Computed values

orthorhombic Ti-Mo-Al compound TiMoAl4 (space group Imma), (001) slab, 12.1 Å film by DFT-LDA => net spin moment 0.00 Bohr magnetons per atom
monoclinic calcium zinc phosphide (CaZnP) (space group C2/m) by N12 => ΔE_f -0.68 eV per atom
tetragonal Ba-Mg-Ag-In compound BaMgAg2In (space group I-4m2), barium-site strontium, 1 in 5 by DFT (PBEsol) => density of states N(E) averaged over approximately E_F ± 0.4 eV 0.561 states/eV per atom
tetragonal TiSiC2 (space group P-4m2), (100) slab, 14.3 Å film by DFT (PBEsol) => electron affinity χ 3.84 eV
double perovskite Sr2GdNbO6 by MACE-MPA-0 (machine-learned potential) => ΔE_f -3.19 eV per atom
HBiSe2O6, neutral selenium monovacancy (site 1 of 2) in a sheet, 30-atom cell by MS1 (remark: doubtful) => theoretical widest band gap in the vicinity of the Fermi level 1.928 eV
tetragonal lanthanum ruthenium cobalt boride (LaRuCoB2) (space group I-4m2) by DFT (PBEsol) => density of states N(E) averaged over approximately E_F ± 0.2 eV 0.333 states/eV per atom, isotropic shear modulus μ (Hill approximation) 69.70 GPa, Hill-averaged Young's modulus 178.0 GPa, c11 285.6 GPa, c12 103.9 GPa, c13 70.30 GPa
orthorhombic Pd-Ag-Zn compound Pd8AgZn2 (space group Immm), (001) slab, 11.9 Å film by DFT (PBEsol) => surface formation energy 1.77 J m-2
tetragonal cobalt gold selenide (Co2AuSe4) (space group I41/amd) by HSE06 hybrid DFT => density of states N(E) averaged over approximately E_F ± 0.4 eV 0.292 states/eV per atom
monoclinic PtSiS3 (space group C2/m) by r²SCAN+rVV10 => cell volume per atom 20.8 A^3/atom
hexagonal rhenium oxide (ReO3) (space group P6/mmm), (10-10) slab, 15.4 Å film by HSE06 hybrid DFT => E_vac − E_F 6.95 eV; vs experiment: ReO3 (Pm-3m): work function = 6.75 eV (film, polycrystalline)
TaN (space group P-62m), Ce substituting for Ta (3-fold site), 1 in 18 by r2SCAN meta-GGA => substitutional energy 1.22 eV
hexagonal Ni3GeSi (space group P-6m2), (11-20) slab, 11.4 Å film by r2SCAN meta-GGA => density of states N(E) averaged over approximately E_F ± 0.2 eV 0.511 states/eV per atom
tetragonal ordered Mg3In0.5Al0.5 (space group P4/mmm), magnesium-site manganese (next to 4 In and 8 Mg), 1 in 24 by r2SCAN meta-GGA (remark: doubtful) => net magnetic moment of the simulation cell (spin only) 3.416 μ_B
tetragonal cesium manganese fluoride (Cs2MnF5) (space group P4/mmm), manganese-site zinc, 1 in 4 by r²SCAN+rVV10 (remark: not the ground state) => net magnetic moment of the simulation cell (spin only) 11 μ_B, maximum local spin moment 3.278 μ_B
TaNb2Mo5C8 (space group Pm) by HSE06 hybrid DFT (remark: doubtful: it includes the strain energy of another functional's geometry) => ΔE_f -0.20 eV per atom
cubic Ca-La-In-Ga compound CaLaInGa (space group F-43m), (110) slab, 8.0 Å film by MVS (remark: doubtful: the cell's symmetry or starting geometry may have kept it from a lower structure) => E_vac − E_F 3.45 eV
Ir8Al7Co (space group Fd-3m), far pair by HISS => density of states N(E) averaged over approximately E_F ± 0.4 eV 0.079 states/eV per atom, electron spin polarization in an energy window around E_F 3.86 %, net magnetic moment of the simulation cell (spin only) 5.57 μ_B, maximum local spin moment 2.473 μ_B
monoclinic W-Ta-Mo-Ru compound WTaMoRu5 (space group Cm) by rev-vdW-DF2 (remark: doubtful: it includes the strain energy of another functional's geometry) => mixing enthalpy with respect to Fmm2 WMo2Ru5 and Fmm2 WTa2Ru5 -1.425 meV atom⁻¹
orthorhombic LiBa2Sr2Bi3O12 (space group Fmmm) by DFT (PBEsol) => ΔE_f -1.87 eV per atom
bandylite (H4CuBO4Cl), neutral chlorine-on-copper antisite defect, 44-atom cell by PBEsol+SOC (remark: doubtful) => net magnetic moment of the simulation cell (spin only) 3.995 μ_B
tetragonal Ca4GeTe5 (space group I4) by HSE06 hybrid DFT => cell volume per atom 31.7 A^3/atom
4H-NbSe2 (space group P-6m2), selenium-site silicon (site 4 of 4), 12.5% Si by GFN1-xTB (tight binding) => density of states N(E) averaged over approximately E_F ± 0.4 eV 1.036 states/eV per atom
rhombohedral RbBS2 (space group R-3c), (10-11) slab, 11.2 Å film by r2SCAN meta-GGA => IP 5.16 eV
melilite-type Ba2CuGe2O7, (100) slab, 12.7 Å film by SOGGA (remark: doubtful: it includes the strain energy of another functional's geometry) => surface formation energy 1.37 J m-2
orthorhombic In-Sn compound InSn5 (space group Cmmm), (010) slab, 14.4 Å film by HSE06 hybrid DFT (remark: doubtful) => density of states N(E) averaged over approximately E_F ± 0.2 eV 0.352 states/eV per atom
geikielite (MgTiO3) (space group R-3) by DFT (PBEsol) => cell volume per atom 10.2 A^3/atom; vs experiment: volume = 10.26 Å³/atom (diffraction)
Cu8Sb (space group I4/mmm), (110) surface, 11.0 Å film by HSE06 hybrid DFT => E_vac − E_F 4.36 eV
monoclinic lanthanum zinc iridium oxide (La2ZnIrO6) (space group P21/c), (010) slab, 5.7 Å film by r2SCAN meta-GGA => electron affinity χ 4.23 eV
Ag2ZnSiS4 (space group Pmn21) by HSE06 hybrid DFT => cell volume per atom 21.0 A^3/atom
Ruddlesden-Popper Sr3Fe2O6, iron-site cadmium, 1 in 8 by DFT (PBEsol) (remark: not the ground state) => substitutional energy 1.23 eV
monoclinic manganese gold oxide (MnAuO3) (space group P21/m) by HSEsol (remark: not the ground state) => theoretical widest band gap in the vicinity of the Fermi level 1.941 eV, theoretical gap between the highest occupied and lowest unoccupied levels 1.941 eV, maximum local spin moment 3.458 μ_B